First-principles data

bcc tantalum
functional: CHGNet 0.3.0 (machine-learned potential)
V/N: 18.4 Å3/atom
measured: volume = 18.01 Å³/atom (diffraction)